WC gives a two-dimensional structure of ordered Cd<sub>0.5</sub>Zn<sub>0.5</sub>Cl<sub>2</sub> a conduction band minimum below the vacuum level of 3.9 eV.
PW91 gives a two-dimensional structure of GeBi<sub>2</sub>Te<sub>4</sub> (under +1% of biaxial strain in its plane) a conduction band minimum below the vacuum level of 4.3 eV.
HSE06@PBE predicts that a sheet of Ga2TeSe (R3m) (1 layer) (remark: doubtful) has a conduction band minimum below the vacuum level of 3.5 eV.
PBE+D3 predicts that a sheet of BiSbS3 (Cm) (2 layers) (remark: doubtful) has a conduction band minimum below the vacuum level of 5.3 eV.
HSE06@PBE predicts that the (010) surface of Ga3AlP2As2 (Cm) (5.9 Å film) has a conduction band minimum below the vacuum level of 4.8 eV.
rev-vdW-DF2 gives a two-dimensional structure of BiMoN<sub>3</sub> (P4mm) (1 layer) (remark: doubtful) a conduction band minimum below the vacuum level of 8.2 eV.
HSE06@PBE predicts that the (010) Y<sub>2</sub>GaAlN<sub>4</sub> surface (Cm) (3.5 Å film) has a conduction band minimum below the vacuum level of 1.8 eV.
r²SCAN predicts that the (110) B3 aluminium phosphide surface (11.6 Å film) has a conduction band minimum below the vacuum level of 4.3 eV.
r²SCAN gives the (100) In<sub>3</sub>PAsSb surface (Imm2) (10.9 Å film) a conduction band minimum below the vacuum level of 4.1 eV.
LDA predicts that a two-dimensional structure of BiSbI<sub>2</sub>Br<sub>4</sub> has a conduction band minimum below the vacuum level of 4.2 eV.
GGA-PBEsol gives a sheet of PtTe2 a conduction band minimum below the vacuum level of 4.0 eV.
HSE06 gives the (110) α-HAlO<sub>2</sub> surface (5.5 Å film) (remark: doubtful: the cells may differ in a second way, such as a distortion that only some of them made, so their differences needn't come from the stated change) a conduction band minimum below the vacuum level of 3.1 eV.
GGA-PBEsol gives the (100) Zn<sub>3</sub>S<sub>2</sub>Se surface (Imm2) (9.6 Å film) a conduction band minimum below the vacuum level of 3.7 eV.
GGA-PBEsol predicts that the (001) scheelite-type silver perrhenate surface (5.8 Å film) has a conduction band minimum below the vacuum level of 5.3 eV.
rev-vdW-DF2 predicts that the (110) surface plane of herzenbergite (tin(II) sulfide) (7.6 Å film) has a conduction band minimum below the vacuum level of 4.3 eV. As measured, SnS (Pnma) has an electron affinity of 3.65 eV (single crystal, 300 K, XPS and IPES).
GGA-PBE predicts that the (110) zinc-blende Si<sub>0.5</sub>Ge<sub>0.5</sub> surface (F-43m) (9.9 Å film, hydrogen-capped) has a conduction band minimum below the vacuum level of 3.4 eV.
r2SCAN+D3(BJ) gives a two-dimensional structure of 4H-cadmium(II) iodide (P6<sub>3</sub>mc) (1 layer) a conduction band minimum below the vacuum level of 3.7 eV.
AM05 gives the (010) tantala surface (Pmmn) (13.0 Å film) a conduction band minimum below the vacuum level of 4.5 eV. Measurements on Ta2O5 (phase not stated) find an electron affinity of 3.3 eV.
HSE06 gives a two-dimensional structure of gallium(II) telluride a conduction band minimum below the vacuum level of 3.2 eV.
HSE06@PBE predicts that a two-dimensional structure of α-tin monoselenide (1 layer) has a conduction band minimum below the vacuum level of 3.2 eV. Experimentally, SnSe (orthorhombic (GeS-type, Pnma)) has an electron affinity of 4.03 eV ((100) face, photoemission plus optical absorption).
GGA-PBEsol gives the (100) surface of InAlN2 (Pna21) (5.7 Å film) a conduction band minimum below the vacuum level of 4.2 eV.
GGA-PBEsol predicts that the (010) Ga<sub>2</sub>AlSb<sub>3</sub> surface (Imm2) (13.0 Å film) has a conduction band minimum below the vacuum level of 4.1 eV.
HSE06@PBE gives a two-dimensional structure of 2H-tungsten telluride (3 layers) a conduction band minimum below the vacuum level of 3.4 eV.
optB88-vdW gives a sheet of BN (P-6m2) (2 layers) (remark: doubtful) a conduction band minimum below the vacuum level of 1.5 eV. In the lab, BN (cubic, F-43m) shows an electron affinity of -0.3 eV.